First-principles data

Within HSE06 hybrid DFT, Ba₅In (P4/mmm) (biaxially strained by +1.2% in the (100) plane) is found to have a cell volume per atom of 59.5 Å3/atom.
Within HSE06 hybrid DFT, ordered Hf₀.₅Zr₀.₅Mo₂ (F-43m) is found to have a cell volume per atom of 17.9 Å3/atom.
Within DFT (PBEsol), CdZn3Se3Te (P3m1) (+1.5% uniaxial strain along [11-20]) is found to have a cell volume per atom of 25.2 Å3/atom.
ordered LaAl₀.₅In₀.₅O₃ (P2₁/c) was studied in DFT (PBEsol), where its cell volume per atom equals 12.4 Å3/atom.
Within DFT (PBEsol), Ag₂TiInO₄ (C2/m) (remark: not the ground state) is found to have a cell volume per atom of 13.5 Å3/atom.
Within SCAN+rVV10, RbY₂TlTe₄ (P-6m2) is found to have a cell volume per atom of 35.6 Å3/atom.
VTiSi (P4/nmm) was studied in WC, where its cell volume per atom equals 14.0 Å3/atom.
ordered Mg₀.₅Zn₀.₅Se (P-4m2) (2/2 SL) was studied in DFT (PBEsol), where its cell volume per atom equals 24.2 Å3/atom.
Within DFT-LDA, zinc-blende mercury(II) selenide (under uniaxial strain of -1% in the [111] direction) is found to have a cell volume per atom of 28.0 Å3/atom. Experiment gives unstrained HgSe (F-43m) a volume of 27.98 Å³/atom (diffraction).
Within SCAN+rVV10, TlIO3 (R3m) is found to have a cell volume per atom of 17.5 Å3/atom.
Within DFT (PBEsol), indium gallium zinc oxide (R3m) is found to have a cell volume per atom of 11.7 Å3/atom.
Ti₅AlC₂ (P-6m2) was studied in DFT (PBEsol), where its cell volume per atom equals 13.7 Å3/atom.